Computed values

With r²SCAN, we obtain for BiAlF6 in R-3, #148 an ε(0) of 9.0.

Calculations on Cu2ScAlS4 in I-42m with GGA-PBEsol yield an ε(0) of 10.8.

Calculations on Th2N2Se in P-3m1, #164 (+2% uniaxial strain along [1-100], other dimensions held) with r²SCAN yield an ε(0) of 22.4.

With r²SCAN, we obtain for ZnSnF6 (zinc hexafluorostannate) in R-3, #148 (-3% biaxial strain in the (0001) plane) an ε(0) of 6.2.

Calculations on rutile germanium dioxide in P4_2/mnm, #136 with GGA-PBEsol yield an ε(0) of 14.1. Experimentally, it has a static permittivity of 14.5 (single crystal, in the basal plane, infrared reflectance).

Calculations on Rb2SeCl4Br2 in I4/mmm, #139 with PBEsol+D3(BJ)-ATM yield an ε(0) of 8.4.

Calculations on KHS (potassium hydrosulfide) in P2_1/m, #11 (+2.4% biaxial strain in the (001) plane) with r²SCAN+D3(BJ) yield an ε(0) of 6.0.

Calculations on Be4SO3 in Amm2, #38 (+2% biaxial strain in the (001) plane) with r²SCAN+D3(BJ) yield an ε(0) of 9.3.

Calculations on MgTiF6 (magnesium hexafluorotitanate) in Fm-3m, #225 (on the lattice of MgZrF6) with GGA-PBEsol yield an ε(0) of 9.4.

Calculations on InNbO4 in Pnc2 (+2.4% biaxial strain in the (001) plane) with GGA-PBEsol yield an ε(0) of 23.6.

Calculations on Ba2AlNbO6 (barium aluminum niobate) in Fm-3m, #225 (+2.4% uniaxial strain along [111]) with GGA-PBEsol yield an ε(0) of 29.4.

Calculations on SrLa2ZrO6 in R3, #146 with GGA-PBEsol yield an ε(0) of 19.3.

With GGA-PBEsol, we obtain for Cs2NaScH6 in Fm-3m, #225 an ε(0) of 9.7.

With GGA-PBEsol, we obtain for BaLaNO in Cm (remark: doubtful: it relaxed to a cell whose proportions differ from the given one's by over 8%) an ε(0) of 80.7.

Calculations on BeO in P42/mnm (+4.5% biaxial strain in the (110) plane) with r²SCAN yield an ε(0) of 7.7. Experimentally, unstrained BeO (P63mc) has a static permittivity of 7.35 (293 K, dielectric measurement at 2 MHz).

Calculations on ordered AlP0.5Sb0.5 in Pmc2_1, #26 with r²SCAN+D3(BJ)-ATM (remark: doubtful) yield an ε(0) of 10.8.